Calculated properties

1. Sr2ZnTeO6 (C2/m): hybrid DFT (HSE06) calculated direct gap E$_g$^dir 3.46 eV [experimental value: band gap 4.14 eV (powder, 298 K, diffuse reflectance)]
2. Na2InGaO4 (I-4): hybrid DFT (HSE06) calculated direct gap E$_g$^dir 3.64 eV, density 4.24 g/cm³, formation energy with respect to competing phases 72 meV/atom